First-principles data

| formula | symmetry | case | functional | remark | result | experiment |
|---|---|---|---|---|---|---|
| Al4Ni2RhIr | R-3m | - | HSE06 hybrid DFT | - | ΔEf -0.93 eV per atom | - |
| YMg2AsO6 | R3 | - | DFT-LDA | - | volume 10.6 Å3/atom | - |
| Cu7Ir | P4/mmm | - | PET-OMat-S (machine-learned potential) | - | elastic stiffness coefficient c44 89.88 GPa; Hill-averaged Poisson ratio 0.355; vL (polycrystal) 4.611 km s⁻¹; polycrystalline transverse sound velocity 2.188 km s⁻¹; Debye temperature (elastic) 318.1 K | - |
| BiTi2 | I4/mmm | - | r2SCAN meta-GGA | - | volume 20.5 Å3/atom | - |
| Ni4Sc8AgLi3 | I4/mmm | - | PET-OMat-S (machine-learned potential) | - | ΔEf -0.26 eV per atom | - |
| SnCrSrCdO6 | F-43m | - | r2SCAN meta-GGA | doubtful: the average over energy may be far from the value at the Fermi level itself, and can even change the other way | near-Fermi-level density of states (DOS, window half-width ≈ 0.2 eV) 0.362 states/eV per atom | - |
| Zn4Ag4Pd | I4/mmm | - | HSE06 hybrid DFT | - | volume 15.9 Å3/atom | - |
| Ni8Pt4Co | C2/m | - | DFT (PBEsol) | - | ΔEf -0.06 eV per atom | - |
| GaCo2Ge | Fm-3m | on the lattice of Co2AlGe | HSE06 hybrid DFT | - | near-Fermi-level density of states (DOS, window half-width ≈ 0.2 eV) 0.242 states/eV per atom; spin polarisation in the vicinity of the Fermi level 2.13 %; maximum spin magnetic moment on a single atom 1.010 μ_B | - |
| Ta2HfS2Se4 | P3m1 | - | r²SCAN+D3(BJ) | - | volume 22.7 Å3/atom | - |
| Au8Rh | I4/mmm | +1.5% uniaxial strain along [001] | r2SCAN meta-GGA | - | volume 17.1 Å3/atom | - |
| Ni6Pd2Fe | C2/m | - | PET-OMat-S (machine-learned potential) | - | Hill shear modulus 77.96 GPa; Young's modulus (Voigt–Reuss–Hill average) 202.1 GPa; Hill-averaged Poisson ratio 0.296; vL (polycrystal) 5.303 km s⁻¹; polycrystalline transverse sound velocity 2.854 km s⁻¹; Debye temperature (elastic) 414.7 K | - |
| GaCuNi2 | P4/mmm | - | r2SCAN meta-GGA | doubtful | mean Fermi speed 4.020 10⁵ m/s | - |
| BaB2HfO6 | R-3 | - | HSE06 hybrid DFT | - | volume 13.0 Å3/atom | BaB2HfO6 (R3c): volume = 13.00 Å³/atom (295 K, diffraction) |
| OsU2C2 | I4/mmm | +3.6% biaxial strain in the (001) plane | DFT-LDA | - | magnetic moment per atom 0.00 μB/atom | - |
| Co4RuZr | F-43m | - | DFT-LDA | - | magnetic moment per atom 1.01 μB/atom | - |
| HfSnS2Se2 | Cm | - | r²SCAN-L | - | near-Fermi-level density of states (DOS, window half-width ≈ 0.2 eV) 0.098 states/eV per atom | - |
| Ti2ZrBaO7 | C2 | - | HSE06 hybrid DFT | doubtful: two programs disagree under PBEsol | me* 1.84 mₑ | - |
| KGdRu2O6 | P4/mmm | on the lattice of KLaRu2O6 | DFT (PBEsol) | doubtful | magnetic moment per atom 0.79 μB/atom | - |
| Ti4TaCrGe4 | P3m1 | - | GAM | - | magnetic moment per atom 0.31 μB/atom | - |
| Ba3Ti2O7 | Imm2 | -3% biaxial strain in the (010) plane | HSE06 hybrid DFT | - | calculated smallest valence-to-conduction band gap at the same k-point 3.490 eV | - |
| Zn2Au9 | C2/m | - | MACE-MPA-0 (machine-learned potential) | - | lowest zone-center optical phonon frequency (negative if imaginary) 32.40 cm^-1 | - |
| C10H10Br6IN2P | C2/m | - | PET-MAD-S 1.6+D3(BJ) (machine-learned potential) | - | volume 16.0 Å3/atom | - |
| Na2CdPbO4 | P2/m | - | BEEF-vdW | - | ΔEf -1.32 eV per atom | - |